With GGA-PBE, we obtain for Cd3 Se1 Te2 [P6<sub>3</sub>mc] an energy relative to the P3m1 ordering with 33% unlike pairs of -0.018 meV per atom.
Calculations on Cd1 Hg1 S1 Te1 [R3m] with optB86b-vdW (remark: doubtful: it includes the strain energy of another functional's geometry) yield an E<sub>f</sub> of -0.31 eV atom⁻¹.
Calculations on ferroelectric LiNbO<sub>3</sub> (+1% [1-100] uniaxial strain) with GGA-PBE yield a strain energy of 0.409 meV per atom and a uniaxial normal stress (compression negative) of 1.476 GPa.
Calculations on CsCaH3 [Pm-3m] (-1% biaxial strain in the (111) plane) with LDA yield an electron band mass of 0.41 m_0.
With PET-MAD-S 1.6 (machine-learned potential), we obtain for D022 NbAl<sub>3</sub> a C44 of 99.75 GPa, a ν<sub>H</sub> of 0.191, a polycrystalline longitudinal sound velocity of 7.366 km s⁻¹, an isotropic aggregate V<sub>S</sub> of 4.551 km s⁻¹ and a Debye temperature from elastic constants of 596.1 K.
Calculations on Au1 I1 Te2 [Pmma] ((001) biaxial strain, ε = -2.4%) with r²SCAN yield an atomic volume of 31.2 Å3/atom. In experiments on unstrained Au1 I1 Te2 (Pmma), the volume is 30.24 Å³/atom (diffraction).
With GGA-PBE, we obtain for Cd1 S1 Te3 Zn3 [Pm] ((001) biaxial strain, ε = +2%) a maximum first-shell bond length around tellurium of 2.879 Å and a lattice strain perpendicular to the (001) planes of -1.775 %.
With GGA-PBE, we obtain for ZrPtSn [F-43m] an orientationally averaged effective hole mass (harmonic average) of 0.452 m_0.
With GGA-PBE, we obtain for Cs2NiAsI [Ima2] (remark: doubtful: it includes the strain energy of another functional's geometry) an E<sub>f</sub> of -0.47 eV atom⁻¹.
With rSCAN, we obtain for Au1 In2 Sn2 [I4/mmm] (remark: doubtful: it includes the strain energy of another functional's geometry) an E<sub>f</sub> of 0.05 eV atom⁻¹.
Calculations on Co3 Cu3 Ni4 [P3m1] ((0001) biaxial strain, ε = +2%) with AM05 yield an electronic density of states near the Fermi level (within about 0.2 eV) of 0.988 states/eV per atom, a spin polarisation of the electronic states near the Fermi level of -57.68 % and a highest spin magnetic moment among all atomic sites of 1.757 μB.
With GGA-PBEsol, we obtain for B2 Re1 [P6<sub>3</sub>/mmc] (at a pressure of 8 GPa) an electronic density of states near the Fermi level (within about 0.4 eV) of 0.350 states/eV per atom.
Calculations on Ba2 O9 Sn3 Sr1 [Cmmm] with GGA-PBE yield an atomic volume of 14.3 Å3/atom.
Calculations on Cr1 N4 Ta3 [C2/m] (at a pressure of 10 GPa) with SevenNet-l3i5 (machine-learned potential) yield an atomic volume of 10.1 Å3/atom.
With PET-OMat-S (machine-learned potential), we obtain for ordered InSb<sub>0.5</sub>As<sub>0.5</sub> [P3m1] an atomic volume of 33.1 Å3/atom.
Calculations on As5 Ga3 In3 P1 [Pmm2] (+0.75% [001] uniaxial strain) with GGA-PBEsol yield a strain energy of 0.263 meV per atom and a uniaxial normal stress (compression negative) of 0.478 GPa.
Calculations on Co2 Fe4 Ni1 Pt1 [Amm2] (uniaxial strain ∥ [100]: -3.6%, transverse dimensions constant) with EAM (force field) (remark: doubtful: it relaxed to a cell whose proportions differ from the given one's by over 8%) yield a strain energy of 11.52 meV per atom and a uniaxial normal stress (compression negative) of -9.147 GPa.
With PET-MAD-S 1.6+D3(BJ) (machine-learned potential), we obtain for Hg1 O4 S1 [F-43m] (at a pressure of 8 GPa) an atomic volume of 22.3 Å3/atom. In experiments on Hg1 O4 S1 (Pmn21) at ambient pressure, the volume is 12.65 Å³/atom (diffraction).
Calculations on Mn1 O6 V2 [C2/m] (at a pressure of 4 GPa) with GGA-PBE yield a magnetization M of 0.56 μB/atom.
Calculations on Cr1 H2 Sc1 [Pmmm] with MACE-MPA-0 (machine-learned potential) yield a frequency of the lowest Γ-point optical mode (negative values denote imaginary frequencies) of 139.8 cm^-1.
Calculations on Y6CoBr10 [P-1] with GGA-PBEsol yield a magnetization M of 0.06 μB/atom.
With GW (G₀W₀@PBE), we obtain for As1 K1 Mg1 [P4/nmm] a computed smallest valence-to-conduction band gap at the same k-point of 1.662 eV.
With GGA-PBE, we obtain for N2 Ta1 V1 [P4/mmm] an atomic volume of 9.9 Å3/atom.
Calculations on a sheet of Cu2WS4 (+1% uniaxial strain in its plane, at right angles to a shortest lattice vector) with HSE yield a valence band maximum below the vacuum level of 6.47 eV.